formula & space group & case & experimental value & theory & remark & highest Γ-point phonon frequency [cm-1] \\
\hline
rock-salt PbSe & Fm$\bar{3}$m & -2% isotropic strain within the (111) plane & unstrained PbSe (Fm-3m): zone-centre TO phonon 5.4 meV (far-infrared reflection) & DFT-PBE & without LO-TO splitting & 48 \\
MnFeCo6 & P4/mmm & - & - & MEAM (force field) & without LO-TO splitting & 293 \\
ordered Mg$_{0.5}$Hg$_{0.5}$S & R3m & +3% isotropic strain within the (0001) plane & - & vdW-DF-cx & without LO-TO splitting & 320 \\
ordered Sc$_{0.25}$Ga$_{0.5}$Al$_{0.25}$N & Pm & - & - & DFT-PBE & without LO-TO splitting & 678 \\
zinc-blende ZnSe & F-43m & - & highest zone-centre phonon 205 cm⁻¹ (zinc blende, powder, 300 K, Raman scattering) & rSCAN & doubtful; without LO-TO splitting & 208 \\
SrCd$_2$S$_3$ & Cmmm & - & - & PET-MAD-S 1.6 (machine-learned potential) & without LO-TO splitting & 304 \\
FeAlO$_3$ & R32 & - & - & MACE-MPA-0 (machine-learned potential) & not the ground state; without LO-TO splitting & 555 \\
Pb$_3$GeSe$_4$ & P4/mmm & - & - & DFT (LDA) & without LO-TO splitting & 159 \\
ScInAl$_2$O$_6$ & P$\bar{3}$m1 & - & - & DFT-PBEsol & without LO-TO splitting & 774 \\
Al$_2$Cu & P$\bar{3}$m1 & +4.5% isotropic strain within the (11$\bar{2}$0) plane & - & PET-OMat-S (machine-learned potential) & without LO-TO splitting & 294 \\
In$_2$SiF$_6$ & Fm$\bar{3}$m & - & - & DFT (r2SCAN) & without LO-TO splitting & 711 \\
Ge2P2Te & - & sheet, -2.4% biaxial strain in its plane & - & DFT-PBEsol & without LO-TO splitting & 385 \\
RbLiTaNbO6 & R3m & - & - & MACE-MPA-0+D3(BJ) (machine-learned potential) & without LO-TO splitting & 896 \\
anatase TiO2 & I41/amd & +2.4% uniaxial strain along [001], other dimensions held & unstrained TiO2 (anatase, I41/amd): highest zone-centre phonon 639 cm⁻¹ (powder, Raman) & rev-vdW-DF2 & doubtful: the differences between the cells may be largely numerical noise or rounding; without LO-TO splitting & 602 \\
cubic perovskite PbTiO$_3$ & - & - & PbTiO3 (tetragonal perovskite, P4mm): highest zone-centre phonon 626.8 cm⁻¹ (ceramic, 300 K, unpolarised Raman) & MACE-MPA-0 (machine-learned potential) & without LO-TO splitting & 458 \\
NbN & Fm-3m & on the lattice of HfN & - & PET-OMat-S (machine-learned potential) & without LO-TO splitting & 284 \\
wurtzite InN & P6$_3$mc & - & InN (F-43m): highest zone-centre phonon 457 cm⁻¹ (film, Raman scattering) & DFT-PBEsol & without LO-TO splitting & 560 \\
BiScSe$_2$Te & R3m & - & - & PBE+D3(BJ) & without LO-TO splitting & 247 \\
YScN$_2$ & P4/mmm & -3% [100] uniaxial strain & - & DFT-PBE & without LO-TO splitting & 510 \\
trigonal Te & P3121 & +1.5% biaxial strain in the (10-10) plane, other dimensions held & unstrained Te (crystalline tellurium, P3121): highest zone-centre phonon 142 cm⁻¹ (Raman scattering) & DFT-PBE & without LO-TO splitting & 130 \\
wurtzite GaSb & P6$_3$mc & - & GaSb (F-43m): highest zone-centre phonon 226 cm⁻¹ (by Raman scattering, on a bulk sample) & PET-OMAD-S (machine-learned potential) & without LO-TO splitting & 214 \\
tetragonal SnO & - & +0.5% isotropic strain within the (001) plane & - & PBE+D3(BJ) & without LO-TO splitting & 442 \\
vacancy-ordered double perovskite Cs$_2$SnBr$_6$ & - & - & highest zone-centre phonon 222 cm⁻¹ (298 K, nu3 (t1u) mode) & DFT (r2SCAN) & without LO-TO splitting & 207 \\
3C-SiC & F-43m & -1% biaxial strain in the (001) plane & unstrained SiC (3C (zinc blende), F-43m): highest zone-centre phonon 797.5 cm⁻¹ (292 K, FTIR reflectance) & SCAN & without LO-TO splitting & 805 \\